compound	symmetry	theory	formation energy from the elements [eV/atom]	lab value
orthorhombic FeLuO3	Pnma, #62	DFT-PBE	-2.37	-
chalcopyrite zinc germanium diarsenide	I-42d, #122	HSE06+D3	-0.18	formation enthalpy = -73.2 kJ/mol, or -0.19 eV/atom
disilver chromate	Pnma, #62	SCAN	-1.17	formation enthalpy = -731.5 kJ/mol, or -1.083 eV/atom (298 K, Barin's thermochemical tables)
osmium diselenide	Pa-3, #205	PET-MAD (a learned potential that was trained on r²SCAN), at its own relaxed structure and not DFT's	-0.29	formation enthalpy = -120.1 kJ/mol, or -0.4149 eV/atom (cubic, 298 K)